Crystal & Symmetry & System & Theory & Remark & Result & experimental value \\
\hline
La$_4$Ni$_3$PtO$_{10}$ & P$\bar{1}$ & biaxial ε$_∥$ = -1%, (001) plane & r2SCAN & - & max. atomic spin moment m$_s$ 1.624 Bohr magnetons; energy relative to the unstrained structure 2.342 meV atom⁻¹; half-trace of the in-plane stress tensor (compression negative) -2.659 GPa & - \\
LiNi$_2$Ga$_3$O$_8$ & Cm & - & PBE+U & - & max. atomic spin moment m$_s$ 1.810 Bohr magnetons & - \\
U2O2Cl5 & Cmmm & - & LDA+U & - & max. atomic spin moment m$_s$ 1.214 Bohr magnetons & - \\
NiO (nickel oxide) & R$\bar{3}$m & uniaxial strain ε = +1.5% along [1$\bar{1}$00] & r2SCAN & - & max. atomic spin moment m$_s$ 1.559 Bohr magnetons; energy relative to the unstrained structure 1.424 meV atom⁻¹; axial stress under uniaxial loading (tensile positive) 3.648 GPa & unstrained NiO (rhombohedral, R-3m): ordered moment = 2 μB (for Ni, neutron diffraction) \\
NdBiSbO$_4$I & I4/mmm & - & HSE06 & - & max. atomic spin moment m$_s$ 2.829 Bohr magnetons & - \\
K2MnGeF6 & R-3 & -1% biaxial strain in the (0001) plane & HSE06 & - & max. atomic spin moment m$_s$ 4.632 Bohr magnetons; energy relative to the unstrained structure 1.103 meV atom⁻¹; half-trace of the in-plane stress tensor (compression negative) -0.944 GPa & - \\
CdZnCr3O8 & P63mc & - & r2SCAN & - & max. atomic spin moment m$_s$ 2.260 Bohr magnetons & - \\
CoC$_4$N$_2$H$_4$F$_2$ & Cmmm & - & HSE06 & not the ground state & max. atomic spin moment m$_s$ 2.757 Bohr magnetons & - \\
LiFeHfTiO6 & R3 & - & r²SCAN+rVV10 & - & max. atomic spin moment m$_s$ 3.999 Bohr magnetons & - \\
Lu$_3$FeO$_6$ & Cmc2$_1$ & - & HSE06 & - & max. atomic spin moment m$_s$ 4.056 Bohr magnetons; median optical transition energy 11.23 eV & - \\
Cu$_2$MnGeS$_4$ & I$\bar{4}$2m & biaxial ε$_∥$ = +2%, (001) plane & sX-LDA & - & max. atomic spin moment m$_s$ 4.666 Bohr magnetons & unstrained Cu2MnGeS4 (Pmn21): ordered moment = 4.3 μB (for Mn, neutron diffraction) \\
Y$_5$Mn$_3$Sb$_8$ & R$\bar{3}$m & - & HSE06 & - & max. atomic spin moment m$_s$ 4.354 Bohr magnetons & - \\